Simulation summary

r2SCAN run on W2MoReS8 (Imm2) finished: density of states within about 0.4 eV of the Fermi energy = 0.222 states/eV per atom
PBEsol run on AlB₄P₅ (Cm) (remark: doubtful) finished: conduction-band effective mass = 0.37 m_e
r2SCAN run on Y2O3 (R-3c), -2.4% biaxial strain in the (11-20) plane (remark: doubtful) finished: harmonic average of the effective mass of holes over crystal directions = 1.737 m_e
MACE-MPA-0 (machine-learned potential) run on Mg₄S₃Te (P3m1) finished: E_f = -1.25 eV/atom
MACE-MPA-0 (machine-learned potential) run on BaTiO3 (Amm2) finished: volume per atom = 13.5 Å^3/atom; vs experiment: volume 12.87 Å³/atom (diffraction)
r2SCAN run on InGaAs₂ (P3m1) finished: lattice parameter a = 4.150 angstrom, c-axis lattice parameter = 13.73 angstrom, mass per unit volume = 5.421 g cm⁻³, nearest-neighbor distance averaged over all atoms = 2.519 angstrom, shortest In nearest-neighbour distance = 2.590 angstrom, maximum distance from In to its first-shell neighbors = 2.648 angstrom
PBE run on HfTiGeSi₃ (C2), (001) plane strained biaxially by +1.2% finished: density of states within about 0.2 eV of the Fermi energy = 0.351 states/eV per atom, strain-induced change in total energy = 3.864 meV atom⁻¹, average in-plane normal stress (+ tensile, − compressive) = 3.214 GPa
r2SCAN run on Ga₂NP (P6̄m2) finished: density of states within about 0.2 eV of the Fermi energy = 0.018 states/eV per atom
HSE06@PBE run on Li₂TaNbO₆ (C2), (001) plane strained biaxially by +1.5% finished: computed direct band gap = 5.821 eV
HSE06+D3(BJ)-ATM run on HgZn₃S₃Te (Cm), -0.75% uniaxial deformation along [001] finished: computed band gap = 0.97 eV
r2SCAN run on Pb₂Ge₅Si₅ (P3m1), (0001) plane strained biaxially by +1.6% finished: lattice strain Δd/d_0 of the (0001) planes = -0.661 %
PBE+U run on In2Mn2N3Cl3 (P-6m2), on the lattice of Y2Mn2N3Cl3 finished: density of states within about 0.2 eV of the Fermi energy = 0.224 states/eV per atom, spin polarization near E_F = 70.68 %, largest single-site spin moment (m_max) = 4.444 μB